Calculated properties

PBE+D3 predicts that InGa3Al2N6 (P-4m2) has a mean electron effective mass of 0.19 m_e. DFT-r2SCAN gives Nb3VWC5 (R3m) a density of states within about 0.2 eV of the Fermi level of 0.453 states/eV per atom. DFT-PBEsol predicts that Ga2AlAs3 (P3m1) has an elastic constant C33 of 143.0 GPa and an elastic constant C44 of 37.00 GPa. DFT-PBE gives ordered Hf0.5Ti0.5N (P3m1) a formation energy of -1.7 eV/atom. DFT-PBEsol gives NiCdO4 (Imma) (P = 3 GPa) a density of states within about 0.4 eV of the Fermi level of 0.268 states/eV per atom. optB88-vdW predicts that Cu3In2AlO6 (C2/m) (+1% uniaxial strain along [100]) has a mean electron effective mass of 0.43 m_e. WC predicts that an atomically thin sheet of MnPO3 (remark: not the ground state) has a net magnetic moment of 1.0 μB/atom. HSE06@PBE gives In3SbS3 (R3c) a calculated smallest direct gap of 1.552 eV. PBE+U predicts that FeZnTi2O6 (P1) has a lattice constant a of 5.120 Å, a lattice constant b of 5.131 Å and a lattice constant c of 5.552 Å. DFT-PBE predicts that Ba4PdO6 (R-3c) (+2.4% biaxial strain parallel to (10-10)) has a volume of 18 Å³/atom. DFT (LDA) predicts that ScTi3C4 (Cmmm) (+3% biaxial strain parallel to (010)) has a calculated band gap of 0.0 eV. DFT-PBEsol gives hexagonal FeGe (P6/mmm) (ferromagnetic) a net magnetic moment of 0.6 μB/atom. Experimentally, FeGe (P213) has a net moment of 0.5 μB/atom (on a bulk sample).